{"formula": "ordered Zr0.75Ti0.25S2", "sg": "Amm2, #38", "case": "pressurized to 4.5 GPa", "xc": "DFT (PBE)", "cell parameter a [Å]": 4.273, "unit-cell parameter b [Å]": 8.686, "length of lattice vector c [Å]": 12.43, "density ρ [g/cm^3]": 4.161, "average distance from each atom to its closest neighbor [Å]": 2.494, "d_min(Ti–first shell) [Å]": 2.423}
{"formula": "chalcopyrite CuGaSe2", "sg": "I-42d", "xc": "DFT-LDA", "cell parameter a [Å]": 5.520, "length of lattice vector c [Å]": 10.98, "density ρ [g/cm^3]": 5.783, "average distance from each atom to its closest neighbor [Å]": 2.372, "smallest separation between any copper atom and another atom [Å]": 2.358, "experimental value": "a = 5.618 Å, density 5.56 g/cm³ (chalcopyrite)"}
{"formula": "ordered InTe0.5Se0.5", "case": "ultrathin sheet", "xc": "DFT (PBEsol)", "cell parameter a [Å]": 4.145, "average distance from each atom to its closest neighbor [Å]": 2.734, "z_max − z_min of the atomic positions [Å]": 5.441, "d_min(Te–first shell) [Å]": 2.807, "longest Te bond length in the first coordination shell [Å]": 2.807}
{"formula": "InGaSe2", "case": "sheet", "xc": "DFT (PBE)", "cell parameter a [Å]": 3.939, "average distance from each atom to its closest neighbor [Å]": 2.592, "z_max − z_min of the atomic positions [Å]": 5.125, "d_min(In–first shell) [Å]": 2.643, "longest In bond length in the first coordination shell [Å]": 2.644}
{"formula": "MgNiFe4O8", "sg": "R3m, #160", "case": "(0001) biaxial strain, ε = -2.4%", "xc": "r2SCAN meta-GGA", "remark": "not the ground state", "cell parameter a [Å]": 5.828, "length of lattice vector c [Å]": 14.82, "density ρ [g/cm^3]": 4.963, "average distance from each atom to its closest neighbor [Å]": 1.937, "d_min(O–first shell) [Å]": 1.891, "longest O bond length in the first coordination shell [Å]": 2.063}
{"formula": "CsRbSnF6", "sg": "P3m1, #156", "xc": "DFT (PBEsol)", "cell parameter a [Å]": 6.181, "length of lattice vector c [Å]": 4.908, "density ρ [g/cm^3]": 4.613, "average distance from each atom to its closest neighbor [Å]": 2.220, "d_min(Sn–first shell) [Å]": 1.991, "longest Sn bond length in the first coordination shell [Å]": 1.994}
{"formula": "ZrTiN2", "sg": "P4/mmm", "case": "-2.4% biaxial strain in the (001) plane", "xc": "DFT (PBE)", "cell parameter a [Å]": 3.075, "length of lattice vector c [Å]": 4.489, "density ρ [g/cm^3]": 6.537, "average distance from each atom to its closest neighbor [Å]": 2.174, "d_min(Ti–first shell) [Å]": 2.174, "longest Ti bond length in the first coordination shell [Å]": 2.244}
{"formula": "Rb4CuVF8", "sg": "P4/mmm, #123", "xc": "PBE+U", "cell parameter a [Å]": 4.225, "length of lattice vector c [Å]": 14.00}
{"formula": "ordered Ga0.5Al0.5Sb0.25As0.75", "sg": "Fmm2, #42", "xc": "DFT (PBEsol)", "cell parameter a [Å]": 8.204, "unit-cell parameter b [Å]": 8.210, "length of lattice vector c [Å]": 11.57, "density ρ [g/cm^3]": 4.601, "average distance from each atom to its closest neighbor [Å]": 2.484, "d_min(Al–first shell) [Å]": 2.458}
{"formula": "TiNbRu2", "sg": "Fm-3m", "xc": "DFT (PBEsol)", "cell parameter a [Å]": 6.188, "density ρ [g/cm^3]": 9.614, "average distance from each atom to its closest neighbor [Å]": 2.679}
{"formula": "ordered Cd0.25Hg0.75S0.25Te0.75", "sg": "Pmm2, #25", "case": "+1.5% uniaxial strain parallel to [100]", "xc": "DFT (PBE)", "cell parameter a [Å]": 4.660, "unit-cell parameter b [Å]": 9.209, "length of lattice vector c [Å]": 6.385, "density ρ [g/cm^3]": 6.843, "average distance from each atom to its closest neighbor [Å]": 2.744, "d_min(Te–first shell) [Å]": 2.843}
{"formula": "AlB4N4P", "sg": "Cm, #8", "xc": "rev-vdW-DF2", "cell parameter a [Å]": 16.41, "unit-cell parameter b [Å]": 2.725, "length of lattice vector c [Å]": 5.075, "density ρ [g/cm^3]": 2.319, "average distance from each atom to its closest neighbor [Å]": 1.507, "lattice angle β of the conventional cell [deg]": 97.35}
{"formula": "ordered Sn0.125Si0.375Ge0.5", "sg": "Pmm2, #25", "xc": "DFT (PBEsol)", "cell parameter a [Å]": 4.007, "unit-cell parameter b [Å]": 8.027, "length of lattice vector c [Å]": 5.678, "density ρ [g/cm^3]": 4.487, "average distance from each atom to its closest neighbor [Å]": 2.423}
{"formula": "SnWO5", "sg": "Cm", "xc": "r2SCAN meta-GGA", "cell parameter a [Å]": 12.54, "unit-cell parameter b [Å]": 7.162, "length of lattice vector c [Å]": 7.138, "density ρ [g/cm^3]": 7.103, "average distance from each atom to its closest neighbor [Å]": 1.909, "lattice angle β of the conventional cell [deg]": 123.2}
{"formula": "L12 Pt3Al", "xc": "DFT (PBEsol)", "cell parameter a [Å]": 3.870, "density ρ [g/cm^3]": 17.54, "average distance from each atom to its closest neighbor [Å]": 2.736, "experimental value": "a = 3.877 Å (L1_2); Pt3Al (phase not stated): density 17.453 g/cm³ (X-ray)"}
{"formula": "TlBiSeTe", "sg": "R3m, #160", "case": "(0001) biaxial strain, ε = -3%", "xc": "DFT (PBEsol)", "cell parameter a [Å]": 4.237, "length of lattice vector c [Å]": 23.50, "density ρ [g/cm^3]": 8.451, "average distance from each atom to its closest neighbor [Å]": 3.032, "d_min(Se–first shell) [Å]": 2.969, "longest Se bond length in the first coordination shell [Å]": 3.120}
{"formula": "ZrMoN2", "sg": "P-3m1", "case": "+2% biaxial strain in the (11-20) plane", "xc": "DFT (PBE)", "cell parameter a [Å]": 3.002, "length of lattice vector c [Å]": 5.947, "density ρ [g/cm^3]": 7.833, "average distance from each atom to its closest neighbor [Å]": 2.245, "d_min(Mo–first shell) [Å]": 2.218, "longest Mo bond length in the first coordination shell [Å]": 2.226}
{"formula": "GeSiCSn", "sg": "Cm, #8", "xc": "r2SCAN meta-GGA", "cell parameter a [Å]": 13.49, "unit-cell parameter b [Å]": 3.124, "length of lattice vector c [Å]": 7.163, "density ρ [g/cm^3]": 5.239, "average distance from each atom to its closest neighbor [Å]": 2.089, "lattice angle β of the conventional cell [deg]": 103.7}
{"formula": "B-Nb2O5", "sg": "C2/c", "case": "-1.6% uniaxial strain along [010]", "xc": "DFT (PBEsol)", "cell parameter a [Å]": 12.83, "unit-cell parameter b [Å]": 4.808, "length of lattice vector c [Å]": 5.583, "density ρ [g/cm^3]": 5.292, "average distance from each atom to its closest neighbor [Å]": 1.860, "d_min(O–first shell) [Å]": 1.806, "experimental value": "Nb2O5 (C2/c): a = 12.73 Å (crystal structure determination, on the paper's own axes); unstrained Nb2O5 (B, C2/c): density 5.29 g/cm³ (X-ray)"}
{"formula": "kagome FeGe", "xc": "DFT (PBE)", "cell parameter a [Å]": 4.970, "length of lattice vector c [Å]": 4.052, "density ρ [g/cm^3]": 7.383, "average distance from each atom to its closest neighbor [Å]": 2.483, "experimental value": "a = 5.003 Å (hexagonal, X-ray diffraction)"}
{"formula": "Pb2TiSnO6", "sg": "Fm-3m, #225", "xc": "DFT (PBE)", "cell parameter a [Å]": 8.085, "density ρ [g/cm^3]": 8.508, "average distance from each atom to its closest neighbor [Å]": 2.159}
{"formula": "ordered CdS0.25Se0.5Te0.25", "sg": "Cm, #8", "case": "-3% uniaxial strain parallel to [010]", "xc": "DFT (PBE)", "cell parameter a [Å]": 14.62, "unit-cell parameter b [Å]": 4.269, "length of lattice vector c [Å]": 7.715, "density ρ [g/cm^3]": 5.360, "average distance from each atom to its closest neighbor [Å]": 2.638, "d_min(Se–first shell) [Å]": 2.671}
{"formula": "ordered TiSi0.5Ge0.5O4", "sg": "Immm, #71", "xc": "r2SCAN meta-GGA", "cell parameter a [Å]": 5.688, "unit-cell parameter b [Å]": 6.306, "length of lattice vector c [Å]": 6.344, "density ρ [g/cm^3]": 4.735, "average distance from each atom to its closest neighbor [Å]": 1.842, "d_min(Ge–first shell) [Å]": 1.875}
{"formula": "HfTi2V3N6", "sg": "C2/m, #12", "case": "+2% uniaxial strain parallel to [001]", "xc": "r2SCAN meta-GGA", "cell parameter a [Å]": 9.813, "unit-cell parameter b [Å]": 2.988, "length of lattice vector c [Å]": 8.659, "density ρ [g/cm^3]": 7.383, "average distance from each atom to its closest neighbor [Å]": 2.075, "d_min(Ti–first shell) [Å]": 2.091}